| Crystal | Symmetry | Case | Method | Remark | Result | experiment |
|---|---|---|---|---|---|---|
| CdI2 | R-3m | - | r2SCAN+rVV10 | - | calculated electronic band gap 2.4 eV | CdI2 (phase not stated): band gap = 3.48 eV |
| CsRbAgInI6 | F-43m | - | PET-MAD-S 1.6 (machine-learned potential) | without LO-TO splitting | maximum zone-center phonon frequency (no LO-TO splitting) 130 1/cm | - |
| wurtzite GaAs | - | - | r2SCAN | - | lowest Γ-point phonon frequency excluding acoustic modes (imaginary reported as negative) 60.97 1/cm | - |
| InAgF2Cl2 | P4mm | at 2 GPa | PBE+D3(BJ) | - | electronic DOS in a window of about ±0.2 eV centered on the Fermi energy 0.199 states/eV per atom | - |
| β-Co | - | starting from orthorhombic Fmmm | LDA | - | net magnetization 1.6 μB per atom | saturation moment per atom = 1.7 μB (fcc, bulk phase value) |
| Sn | P6<sub>3</sub>/mmc | +1.6% (11-20) biaxial strain | vdW-DF-cx | - | electronic DOS in a window of about ±0.2 eV centered on the Fermi energy 0.051 states/eV per atom; elastic strain energy 4.440 meV per atom; mean in-plane stress σ<sub>∥</sub> (positive = tensile) 1.191 GPa | - |
| Ga<sub>3</sub>PO<sub>7</sub> | R3m | +2% (0001) biaxial strain | PBE | - | unit-cell edge length a 8.185 Å; lattice constant c 6.704 Å; mass per unit volume 4.510 g/cm^3; average nearest-neighbor distance 1.743 Å; shortest O nearest-neighbour distance 1.532 Å; maximum first-shell bond length around oxygen 1.931 Å | unstrained Ga3PO7 (R3m): a = 7.897, c = 6.757 Å (single crystal, 293 K, single-crystal X-ray diffraction), density = 4.807 g/cm³ (single crystal, 293 K, X-ray density, single-crystal XRD) |
| K<sub>2</sub>Te<sub>3</sub> | Pnma | (001) plane strained biaxially by +2.25%, remaining dimensions unchanged | PBE | - | elastic strain energy 4.167 meV per atom; mean in-plane stress σ<sub>∥</sub> (positive = tensile) 0.707 GPa | - |
| Ti<sub>3</sub>VSi<sub>2</sub>Ge<sub>2</sub> | Pmmm | +1.6% (001) biaxial strain | PBEsol | doubtful: the average over energy may be far from the value at the Fermi level itself, and can even change the other way | electronic DOS in a window of about ±0.2 eV centered on the Fermi energy 0.680 states/eV per atom | - |
| Au2TiMoO6 | P4/mmm | - | r2SCAN | doubtful | electronic DOS in a window of about ±0.2 eV centered on the Fermi energy 0.203 states/eV per atom | - |
| PbB<sub>2</sub>SiO<sub>6</sub> | R-3 | - | PBEsol | - | volume 10 Å^3/atom | - |
| Th<sub>2</sub>Si | I4/mcm | - | r2SCAN | - | electronic DOS in a window of about ±0.2 eV centered on the Fermi energy 0.618 states/eV per atom | - |
| Zr<sub>4</sub>CAs<sub>4</sub> | I4/mmm | +3% (001) biaxial strain | PET-MAD-S 1.6 (machine-learned potential) | - | elastic strain energy 21.48 meV per atom; mean in-plane stress σ<sub>∥</sub> (positive = tensile) 4.367 GPa | - |
| MoPI | P-6m2 | - | r2SCAN | doubtful: it includes the strain energy of another functional's geometry | heat of formation 0.1 eV per atom | - |
| CoAgAl2 | P4/mmm | -3.6% biaxial strain in the (001) plane, other dimensions held | PET-OMat-S (machine-learned potential) | - | lowest Γ-point phonon frequency excluding acoustic modes (imaginary reported as negative) 101.6 1/cm | - |
| W2MoTaS8 | P-6m2 | - | LDA | doubtful | electronic DOS in a window of about ±0.4 eV centered on the Fermi energy 0.174 states/eV per atom | - |